Calculated properties

| Compound | Symmetry | System | Theory | Remark | Result | experimental value |
|---|---|---|---|---|---|---|
| TaTiRe2 | P2/m, no. 10 | (001) biaxial strain, ε = -0.5% | DFT-PBEsol | - | volume 15.3 Å³/atom | - |
| ordered K0.5Rb0.5Au | Fm-3m, no. 225 | - | r²SCAN+rVV10 | - | volume 31.2 Å³/atom | - |
| AgAu3O2 | R-3m, no. 166 | (0001) biaxial strain, ε = -0.75% | revPBE | - | volume 18.8 Å³/atom | - |
| ZrTa6C7 | R-3m, no. 166 | - | PET-OMat-S (machine-learned potential) | - | shear modulus (Hill average) 181.8 GPa; Young's modulus (Hill average) 452.6 GPa; elastic constant C11 526.9 GPa; elastic constant C12 164.9 GPa; elastic constant C13 196.2 GPa; elastic constant C33 488.2 GPa | - |
| NaAg4P2 | R-3m | - | DFT-PBEsol | - | density 6.618 g/cm³; mean distance to the nearest neighbour 2.630 Å; lattice constant a 4.312 Å; lattice constant c 24.14 Å; mean distance from the P site to its 10 nearest neighbours 2.831 Å | - |
| SrZrO3 | R3m, no. 160 | - | AM05 | - | volume 14.2 Å³/atom | SrZrO3 (Pnma): volume 13.79 Å³/atom (diffraction) |
| ST12 Ge | - | +0.75% uniaxial deformation along [110] | DFT-HSE06 | doubtful: the step to a band edge, which was taken from another method's bands, may not hold here | calculated band gap 0.68 eV | - |
| As2S3 | C2/m, no. 12 | keeping the As2Se3 lattice | DFT-HSE06 | - | calculated band gap 1.15 eV | unstrained As2S3 (amorphous): optical gap 2.35 eV |
| Fe5Ni3 | Cmmm, no. 65 | - | SevenNet-0 (machine-learned potential) | - | shear modulus (Hill average) 45.93 GPa; Young's modulus (Hill average) 126.9 GPa; Poisson's ratio (Hill average) 0.382; longitudinal speed of sound in a polycrystal 5.392 km/s; transverse speed of sound in a polycrystal 2.358 km/s; elastic Debye temperature 351.8 K | - |
| WMoSe4 | P-6m2 | - | PET-OMat-S+D3(BJ) (machine-learned potential) | without LO-TO splitting | top optical phonon 347 cm-1 | - |
| Fe2CoNi | R3m, no. 160 | - | DFT-PBE | - | net moment 1.84 μB/atom | - |
| PtH4 | I4_1md, no. 109 | (001) biaxial strain, ε = -1% | HSE06@PBE | - | calculated band gap 2.92 eV | - |